Simulation summary

At the DFT (PBEsol) level, ordered Sc0.8In0.2N in R-3m, No. 166 (-1.5% biaxial strain in the (0001) plane) shows an atomic volume of 11 Å^3/atom.
As measured, NaInTe2 (I4/mcm) has a volume of 31.53 Å³/atom (diffraction). At the DFT (PBEsol) level, NaInTe2 in I4/mcm shows an atomic volume of 30 Å^3/atom.
At the rev-vdW-DF2 level, Ge2VSbTe5 in P3m1, No. 156 (-0.8% biaxial strain in the (0001) plane) shows an atomic volume of 28 Å^3/atom.
At the DFT-LDA level, 2H-SnS2 in P-3m1, No. 164 shows an atomic volume of 22 Å^3/atom.
At the DFT-LDA level, Ru2MoSi6 in I4/mmm, No. 139 shows an atomic volume of 13 Å^3/atom.
At the DFT-LDA level, ordered Mg0.75Zn0.25O in Pm-3m, No. 221 (at 15 GPa) shows an atomic volume of 8 Å^3/atom.
In the lab, unstrained Li2RhAl (F-43m) shows a volume of 13.57 Å³/atom (diffraction). According to r2SCAN meta-GGA, Li2RhAl in F-43m, No. 216 (+3.6% uniaxial strain along [110]) has an atomic volume of 13 Å^3/atom.
According to r2SCAN meta-GGA, ZrSe2 in P42/nmc, No. 137 has an atomic volume of 24 Å^3/atom.
At the PET-OMAD-S (machine-learned potential) level, SrTi2PbO6 in P4/mmm, No. 123 (at 2 GPa) shows an atomic volume of 12 Å^3/atom.
According to bond-order (force field), ordered CdTe0.5Se0.5 in P-4m2, No. 115 (-3% biaxial strain in the (001) plane) has an atomic volume of 30 Å^3/atom.
At the GFN1-xTB (tight binding) level, ordered AlAs0.25P0.75 in P-43m, No. 215 (-0.75% biaxial strain in the (111) plane) shows an atomic volume of 21 Å^3/atom.
According to PET-OMat-S (machine-learned potential), CaIr2As2 in I4/mmm, No. 139 has an atomic volume of 19 Å^3/atom.
Measurements on TiRu (Pm-3m) find a volume of 14.42 Å³/atom (diffraction). At the CHGNet 0.3.0 (machine-learned potential) level, B2 TiRu shows an atomic volume of 15 Å^3/atom.
At the DFT (PBEsol) level, SnZnO2 in P3m1, No. 156 (remark: doubtful) shows an atomic volume of 15 Å^3/atom.
At the DFT (PBEsol) level, TiPdGe2 in Pmn21, No. 31 shows an atomic volume of 16 Å^3/atom.
According to MACE-MPA-0 (machine-learned potential), ReNiP in F-43m, No. 216 has an atomic volume of 14 Å^3/atom.
At the SevenNet-0 (machine-learned potential) level, RuCo3Si4 in R3, No. 146 (+0.5% uniaxial strain along [1-100]) shows an atomic volume of 11 Å^3/atom.
In the lab, unstrained Sn (Fd-3m) shows a volume of 34.19 Å³/atom (diffraction). According to PBE+D3(BJ), alpha-Sn in Fd-3m, No. 227 (-1% biaxial strain in the (001) plane) has an atomic volume of 35 Å^3/atom.
According to DFT (PBE), RuCo5Ni2Al18 in Cm, No. 8 has an atomic volume of 14 Å^3/atom.
According to DFT (PBEsol), TaNiSi in F-43m, No. 216 has an atomic volume of 15 Å^3/atom.
According to PET-OMat-S (machine-learned potential), InAuSb2 in R3m, No. 160 has an atomic volume of 33 Å^3/atom.
According to DFT (PBEsol), TlH2F in P4/mmm, No. 123 has an atomic volume of 16 Å^3/atom.
According to PET-OMat-S (machine-learned potential), MnHgS2 in P-4m2 (remark: not the ground state) has an atomic volume of 24 Å^3/atom.
At the PET-OMAD-S (machine-learned potential) level, Mg3Zn3SSe5 in Cm, No. 8 (+1.5% biaxial strain in the (001) plane) shows an atomic volume of 24 Å^3/atom.
In experiments on TiCrP (P-62m), the volume is 12.96 Å³/atom (diffraction). At the r2SCAN meta-GGA level, TiCrP in P-62m, No. 189 shows an atomic volume of 13 Å^3/atom.
At the PET-OMat-S (machine-learned potential) level, PbSnSeTe in P4/mmm (-1% biaxial strain in the (001) plane) shows an atomic volume of 31 Å^3/atom.
At the PET-OMat-S (machine-learned potential) level, Fe4Se3F5 in Cmcm, No. 63 (remark: not the ground state; doubtful: it relaxed to a cell whose proportions differ from the given one's by over 8%) shows an atomic volume of 18 Å^3/atom.
At the SevenNet-l3i5+D3(BJ) (machine-learned potential) level, Al4TeSe2S in P3m1, No. 156 shows an atomic volume of 26 Å^3/atom.
At the rigid-ion Morse (force field) level, Ba2SnTiO6 in P4/mmm, No. 123 (+1.5% biaxial strain in the (110) plane) shows an atomic volume of 14 Å^3/atom.
According to PET-OMat-S (machine-learned potential), HfMoP2 in Imm2 (-2.4% uniaxial strain along [100]) has an atomic volume of 16 Å^3/atom.
Measurements on unstrained Mo3P (I-42m) find a volume of 14.46 Å³/atom (173 K, diffraction). At the PET-OMat-S (machine-learned potential) level, Mo3P in I-42m, No. 121 (-2.25% uniaxial strain along [001]) shows an atomic volume of 15 Å^3/atom.
At the PBE+D3(BJ) level, ordered W0.75Mo0.25S2 in P-6m2, No. 187 (+1.2% uniaxial strain along [0001]) shows an atomic volume of 18 Å^3/atom.